Computed values

## HfV₃P₂ (hafnium vanadium phosphide) in #107, +1.5% biaxial strain in the (110) plane
HISS results
average DOS within approximately ±0.2 eV of the Fermi level: 0.426 states/eV per atom
E(ε) − E(0): 9.764 meV atom⁻¹
mean in-plane stress σ∥ (positive = tensile): 7.314 GPa

## h-boron nitride in #194, -1.2% biaxial strain in the (0001) plane
LDA results
E(ε) − E(0): 9.986 meV atom⁻¹
mean in-plane stress σ∥ (positive = tensile): -14.77 GPa

## Ga₂Al₂N₃P in #35, +1.5% biaxial strain in the (001) plane, other dimensions held
r2SCAN results
lowest zone-center optical phonon frequency (negative if imaginary): 154.0 cm^-1

## ordered SiS₀.₅Se₁.₅ in #8
AFQMC results
E_coh per atom: 3.967 eV atom⁻¹

## Y₃As₂Bi in #164, +1.6% biaxial strain in the (0001) plane, other dimensions held
HSE06 results
computed band gap Eg: 0.0 eV

## cubic trisilicon tetranitride
HSE06 results
V/N: 8 Å³/atom
expt.: Si3N4 (P63/m): volume = 10.42 Å³/atom (diffraction)

## ordered WGe₀.₅Si₁.₅ in #123
r2SCAN results
room-temperature resistivity: 13 μΩ cm

## BaCdTiSe4 in P4/nbm, on the lattice of BaZnTiSe4
r²SCAN+SOC results
computed lowest direct bandgap: 2.038 eV

## BaRu₂S₄O₂ in #5
MACE-MPA-0 (machine-learned potential) results
remark: doubtful: it relaxed to a cell whose proportions differ from the given one's by over 8%
shear modulus (VRH average): 7.81 GPa
E_VRH: 21.65 GPa
νH: 0.386
longitudinal wave speed cL in a polycrystal: 3.069 km s⁻¹
shear sound speed (polycrystalline): 1.325 km s⁻¹
Debye temperature from elastic wave velocities: 162.3 K

## white tin (elemental tin), -1.2% biaxial strain in the (100) plane
PBEsol results
average DOS within approximately ±0.2 eV of the Fermi level: 0.461 states/eV per atom
Fermi velocity averaged over the Fermi surface: 13.00 10⁵ m/s
free-carrier plasma energy averaged over all directions: 9.314 eV
ρ0λ averaged over transport directions: 8.026 10⁻¹⁶ Ω m²
E(ε) − E(0): 0.572 meV atom⁻¹
mean in-plane stress σ∥ (positive = tensile): -0.779 GPa

## Ba2MgCdGa6 in C222
OFR2 results
average DOS within approximately ±0.4 eV of the Fermi level: 0.336 states/eV per atom

## RbK₃Cu₄O₄ (rubidium potassium copper oxide) in #44
PBEsol results
bulk modulus: 28 GPa

## TaCo₂ intermetallic in #2
PBEsol results
magnetization M: 0.1 μB/atom

## YSF in Pnma, -3% biaxial strain in the (001) plane, other dimensions held
r²SCAN+D3(BJ) results
E(ε) − E(0): 16.50 meV atom⁻¹
mean in-plane stress σ∥ (positive = tensile): -4.685 GPa

## Ga4P3N in R3m
r2SCAN results
ρ_calc: 4.455 g/cm³
mean NN distance: 2.204 Å
lattice parameter a: 3.706 Å
lattice parameter c: 36.27 Å
average nearest-neighbor distance at the 4-coordinate N site: 2.141 Å

## AlBNP in #156, at 15 GPa
r2SCAN results
lattice parameter a: 3.082 Å
lattice parameter c: 5.175 Å
ρ_calc: 3.229 g/cm³
mean NN distance: 1.735 Å
shortest center-to-vertex distance in the P coordination polyhedron: 1.928 Å
distance from phosphorus to the furthest atom in its first coordination sphere: 1.928 Å